Simulation summary

Formula, Space group, Case, experimental value, Theory, Mean atomic volume [Å3/atom]
ScIn3B3, R3m, -, -, PBEsol, 20.3
YScAlN3, "Cm, No. 8", +1% axial strain in the [010] direction, -, PET-OMAD-S (machine-learned potential), 11.3
SnSiS2Se2, "C2, No. 5", biaxially strained by +3% in the (001) plane, -, CHGNet 0.3.0 (machine-learned potential), 28.4
Al5Co3, Im-3m, -, -, PBEsol, 12.2
wurtzite InN, P63mc, -, volume 15.39 Å³/atom (diffraction), GFN1-xTB (tight binding), 17.4
PtCuAl4, "P4/mmm, No. 123", at 6 gigapascals, -, rev-vdW-DF2, 16.1
Fe3CoPt3Ni5, "Pmm2, No. 25", biaxially strained by +1% in the (001) plane, -, PET-OMat-S (machine-learned potential), 12.5
ordered Si0.5Ge0.5, "P3m1, No. 156", biaxially strained by +2% in the (10-10) plane, -, rVV10, 23.0
ordered Ta0.5Nb0.5C, "R-3m, No. 166", biaxially strained by +3.6% in the (0001) plane, -, MACE-MPA-0 (machine-learned potential), 11.8
In2AlP3, "P3m1, No. 156", -, -, GFN1-xTB (tight binding), 24.6
RuO4, "C2/c, No. 15", biaxially strained by -0.75% in the (100) plane, -, rev-vdW-DF2, 15.1
GeSi2N4, "Pm, No. 6", biaxially strained by -3% in the (100) plane, -, PBEsol, 10.7
B6N5Sb, "Cm, No. 8", -, -, PBEsol, 8.0
YGaAl2N4, "P-42m, No. 111", -, -, SevenNet-0+D3(BJ) (machine-learned potential), 12.6
GeBi2Te4, "I-4m2, No. 119", -, GeBi2Te4 (R-3m): volume 29.61 Å³/atom (diffraction), PBE, 34.2
CsCl-type CoAl, -, -, -, PBE, 11.7
AlNbAs2Cl2, P2/m, -, -, r2SCAN+D3(BJ), 20.7
ScAlN2, R-3m, -1% biaxial strain in the (10-10) plane, -, MACE-MPA-0 (machine-learned potential), 9.8
zinc-blende AlP, F-43m, -, -, PBE, 21.1
ordered Sn0.5Ge0.4Si0.1, "Cm, No. 8", +2% axial strain in the [010] direction, -, r2SCAN, 28.6
ZrSi3C2Ge2, "Pmm2, No. 25", -, -, PBEsol, 15.9
Chevrel-phase Mo6TlS8, -, -, -, r2SCAN, 19.5
In4SbBi3, "P4mm, No. 99", -, -, PBE, 30.6
Ge3As4, "I-43d, No. 220", biaxially strained by +1.6% in the (001) plane, -, PBEsol, 22.1